Simulation summary

Ag₂CdSiTe₃S (Cm); r2SCAN+rVV10; G: 14 GPa; modulus of elasticity: 39 GPa
ordered In₁.₅Al₀.₅O₃ (R3̄); r2SCAN meta-GGA; G: 78 GPa; modulus of elasticity: 205 GPa
manganese aluminium boride MAB phase; DFT (PBEsol); G: 168 GPa; modulus of elasticity: 409 GPa; vs observed: shear modulus 102 GPa (with 9 to 12 vol% of impurity phases, at 300 K, by resonant ultrasound spectroscopy, on a polycrystal), Young's modulus 243 GPa (with 9 to 12 vol% of impurity phases, at 300 K, by resonant ultrasound spectroscopy, on a polycrystal)
pyrochlore scandium digermanate; r2SCAN+rVV10; G: 139 GPa; modulus of elasticity: 350 GPa
Ga₁₁O₁₅N (P1); r2SCAN meta-GGA; G: 90 GPa; modulus of elasticity: 234 GPa
hexagonal BaTiO3 (P63/mmc); r2SCAN meta-GGA; G: 85 GPa; modulus of elasticity: 216 GPa; vs observed: BaTiO3 (P4mm): Young's modulus 105 GPa (poled ceramic); BaTiO3 (tetragonal, P4mm): shear modulus 67 GPa (polycrystal, 293 K, isotropic average from single-crystal data)
CdAlSbS (R3m); r2SCAN+rVV10; G: 24 GPa; modulus of elasticity: 64 GPa
Cu₃TiTe₄ (P4̄3m); DFT (PBEsol); G: 15 GPa; modulus of elasticity: 39 GPa
NaCu₃S₃ (P3̄1m); r2SCAN meta-GGA; G: 19 GPa; modulus of elasticity: 50 GPa
Ca₃Al₂As₄ (C2/c); r2SCAN+rVV10; G: 35 GPa; modulus of elasticity: 88 GPa
ordered Mg₀.₅Hg₀.₅Se (Pmn2₁); r2SCAN meta-GGA; G: 15 GPa; modulus of elasticity: 42 GPa
Hf₂Pd₃Hg (P4mm); r2SCAN meta-GGA; G: 57 GPa; modulus of elasticity: 154 GPa
Sr₄SiP₄ (P4̄3n); r2SCAN+rVV10; G: 34 GPa; modulus of elasticity: 85 GPa
leucophanite (NaCaBeSi₂O₆F); r2SCAN meta-GGA; G: 57 GPa; modulus of elasticity: 145 GPa
infinite-layer SrCuO₂ (P4/mmm); r2SCAN+U; G: 74 GPa; modulus of elasticity: 185 GPa
Na₃Sr₃GaP₄ (P6₃mc); r2SCAN+rVV10; G: 27 GPa; modulus of elasticity: 66 GPa